Calculated properties

Task: estimate the vdW-DF3-opt2 result for cubic BAs (F$\bar{4}$3m).
Answer: volume 13.9 Å³/atom
When it is measured, the volume is 13.63 Å³/atom (diffraction).

Task: estimate the HSE result for Rb$_{3}$TeF (Pm$\bar{3}$m).
Answer: volume 34.3 Å³/atom

Q: What does WC give for Co$_{2}$C (Pnnm)?
A: The volume is 8.9 Å³/atom.
When it is measured, the volume is 9.38 Å³/atom (diffraction).

Q: What does r²SCAN give for ordered Mg$_{1.75}$Zn$_{0.25}$Ge (P$\bar{4}$3m)?
A: The volume is 21.0 Å³/atom.

Q: What does mBEEF give for zincblende Si$_{0.5}$Ge$_{0.5}$ (F$\bar{4}$3m) (uniaxially strained by +2.25% along [110])?
A: The volume is 21.3 Å³/atom.

Q: What does r²SCAN give for CuNb$_{2}$S$_{5}$O (P1) (uniaxially strained by +1.5% along [010])?
A: The volume is 21.5 Å³/atom.

Task: estimate the r2SCAN+rVV10 result for AgCu$_{2}$AlO$_{4}$ (I$\bar{4}$2m).
Answer: volume 11.1 Å³/atom

Q: What does HSE give for Y$_{3}$PdGa$_{2}$ (P4/mmm)?
A: The volume is 22.4 Å³/atom.

Task: estimate the r²SCAN result for Mg$_{2}$AuAlTe$_{4}$ (I$\bar{4}$2m).
Answer: volume 31.8 Å³/atom

Task: estimate the GGA-PBEsol result for alpha-Ga$_{2}$O$_{3}$ (under biaxial strain of +3% in the (10$\bar{1}$0) plane).
Answer: volume 10.1 Å³/atom
When unstrained Ga2O3 (C2/m) is measured, the volume is 10.44 Å³/atom (273 K, diffraction).

Q: What does WC give for InZn (C2/m)?
A: The volume is 20.1 Å³/atom.

Q: What does PET-OMAD-S (machine-learned potential) give for CsLi2LaI6 (R3)?
A: The volume is 37.8 Å³/atom.

Q: What does PET-OMAD-S (machine-learned potential) give for K$_{2}$Tl$_{3}$InBr$_{6}$ (C2) (under biaxial strain of +1.5% in the (001) plane)?
A: The volume is 35.3 Å³/atom.

Q: What does PET-OMat-S (machine-learned potential) give for V$_{5}$Al (Cmmm) (under 15 GPa)?
A: The volume is 12.7 Å³/atom.

Task: estimate the r2SCAN+SOC result for MgCd2Zn2Te5 (I-4m2).
Answer: volume 32.2 Å³/atom

Q: What does GGA-PBEsol give for TaAlAg$_{4}$ (F$\bar{4}$3m)?
A: The volume is 17.4 Å³/atom.

Q: What does SCAN+rVV10 give for CaLaNO (R3m)?
A: The volume is 16.4 Å³/atom.

Q: What does Stillinger-Weber (force field) give for Zn$_{3}$S$_{2}$Se (P$\bar{4}$m2)?
A: The volume is 20.8 Å³/atom.

Task: estimate the PET-OMat-S (machine-learned potential) result for Co3Ge (Pm-3m).
Answer: volume 11.4 Å³/atom

Q: What does PET-OMat-S (machine-learned potential) give for YSH (P6$_{3}$/mmc)?
A: The volume is 15.2 Å³/atom.

Task: estimate the Stillinger-Weber (force field) result for zincblende ZnSe (uniaxially strained by -0.5% along [110]).
Answer: volume 22.7 Å³/atom
Measurements on unstrained ZnSe (F-43m) find a volume of 22.55 Å³/atom (diffraction).

Task: estimate the PET-MAD-S 1.6 (machine-learned potential) result for BAlPSb (R3m).
Answer: volume 19.5 Å³/atom

Q: What does r2SCAN+rVV10 give for Hf6N2O (P-31m)?
A: The volume is 15.1 Å³/atom.

Q: What does PET-OMat-S (machine-learned potential) give for wurtzite AlP (under biaxial strain of +1.6% in the (0001) plane)?
A: The volume is 21.4 Å³/atom.

Q: What does rev-vdW-DF2 give for As$_{2}$Se$_{3}$ (P$\bar{3}$m1) (under biaxial strain of +0.8% in the (0001) plane)?
A: The volume is 24.4 Å³/atom.
In experiments on unstrained As2Se3 (P21/c), the volume is 25.62 Å³/atom (diffraction).

Q: What does LDA give for AlBiO$_{2}$ (C2/m)?
A: The volume is 13.3 Å³/atom.

Task: estimate the HISS result for Hg$_{3}$SSe$_{2}$ (P3m1) (under 8 GPa).
Answer: volume 24.9 Å³/atom

Q: What does LDA give for GeS2 (I-42d) (remark: doubtful: it relaxed to a cell whose proportions differ from the given one's by over 8%)?
A: The volume is 21.7 Å³/atom.
In experiments on it, the volume is 22.88 Å³/atom (diffraction).

Q: What does r2SCAN+rVV10 give for NiSe2 (P-3m1)?
A: The volume is 18.1 Å³/atom.
Experimentally, NiSe2 (Pa-3) has a volume of 17.67 Å³/atom (diffraction).

Task: estimate the GGA-PBEsol result for Pt4AgTi5 (Pmmm).
Answer: volume 15.2 Å³/atom

Q: What does r²SCAN give for Ti$_{3}$NbC$_{3}$N (Amm2)?
A: The volume is 10.3 Å³/atom.

Q: What does r²SCAN give for SrClBr (P2$_{1}$/m)?
A: The volume is 32.9 Å³/atom.